Computed values

1. trigonal Y$_2$ZrN$_3$ (P$\bar{3}$m1): DFT-PBEsol (remark: without LO-TO splitting) highest zone-center phonon 507 cm⁻¹
2. Ti4AlSiN2 (P-6m2): rev-vdW-DF2 (remark: doubtful: it includes the strain energy of another functional's geometry) formation energy -1.3 eV per atom
3. Li3Au3H4F2 (Cm): SevenNet-l3i5+D3(BJ) (machine-learned potential) volume 11 Å³ per atom
4. orthorhombic Cu$_2$Si (Immm): DFT-r2SCAN volume 12 Å³ per atom
5. tetragonal Ag$_2$HgSiO$_4$ (I$\bar{4}$2m): DFT-PBEsol density of states within about 0.2 eV of the Fermi level 0.317 states/eV per atom
6. In2Al2AsP3 (P3m1): DFT-PBEsol lowest optical phonon at the zone centre (negative if imaginary) 41.64 cm⁻¹
7. tetragonal NiInCu$_2$ (I$\bar{4}$m2), in the NiAgCu$_2$ lattice: DFT-PBEsol computed band gap 0.0 eV
8. tetragonal ordered Ge$_{0.5}$Si$_{0.5}$C (P$\bar{4}$m2), ε$_{biax}$ = +1.2% in the (001) plane: PBEsol+D3(BJ) computed smallest direct gap 1.720 eV
9. monoclinic BaSr$_5$S$_2$Se$_4$ (C2/m): PET-OMAD-S (machine-learned potential) bulk modulus 45 GPa
10. rhombohedral HgIn$_4$As$_4$S (R3m): DFT-r2SCAN (remark: without LO-TO splitting) highest zone-center phonon 307 cm⁻¹
11. cubic Tl$_2$SBr$_6$ (Fm$\bar{3}$m): DFT (LDA) formation energy -0.7 eV per atom
12. rhombohedral ScZn$_2$SbO$_6$ (R3), +3.6% [0001] uniaxial strain: DFT-r2SCAN lowest optical phonon at the zone centre (negative if imaginary) 87.96 cm⁻¹, mean electronic relative permittivity 4.243, long-wavelength refractive index (mean over directions) 2.060, birefringence (extraordinary less ordinary index) 0.003
13. tetragonal ordered InAs$_{0.8}$Sb$_{0.2}$ (I$\bar{4}$): mBJ computed smallest direct gap 0.450 eV
14. Ba2As (I4/mmm): DFT-PBEsol volume 36 Å³ per atom; vs experiment: volume = 38.07 Å³/atom (diffraction)
15. monoclinic Li$_3$H$_3$P$_2$ (Pm): DFT-r2SCAN (remark: doubtful) electron effective mass 0.57 electron masses
16. monoclinic TlSeS (P2$_1$/c): PET-MAD-S 1.6 (machine-learned potential) bulk modulus 26 GPa
17. monoclinic Nb$_2$WTaC$_4$ (Cm): DFT-HSE06 volume 11 Å³ per atom
18. tetragonal ordered In$_{0.6}$Al$_{0.4}$P (I$\bar{4}$m2), ε$_{biax}$ = +1% in the (001) plane: DFT-PBEsol energy relative to the unstrained cell 1.442 meV/atom, mean in-plane stress, positive in tension 0.983 GPa
19. LaIrAs2 (R-3m): DFT-HSE06 density of states within about 0.2 eV of the Fermi level 0.042 states/eV per atom
20. tetragonal Sr$_2$CdO$_3$ (I4/mmm), 4 GPa: EV93 mean electronic relative permittivity 4.350, long-wavelength refractive index (mean over directions) 2.086
21. orthorhombic Sr$_2$K$_2$AsPO$_8$ (Amm2): MACE-MPA-0 (machine-learned potential) formation energy -2.5 eV per atom
22. orthorhombic CaLaSi$_2$ (Pmc2$_1$): SOGGA density of states within about 0.2 eV of the Fermi level 0.707 states/eV per atom
23. orthorhombic V$_3$MoSi$_2$Ge$_2$ (Pmm2): DFT-PBEsol computed band gap 0.0 eV
24. rhombohedral CaIn$_2$SnO$_6$ (R3), 3 GPa: DFT-HSE06 lattice constant a 5.492 Å, lattice constant c 14.62 Å, density 6.320 g/cm³, mean distance to the nearest neighbour 2.095 Å, shortest distance from Ca to its first shell of neighbours 2.242 Å, longest distance from Ca to its first shell of neighbours 2.427 Å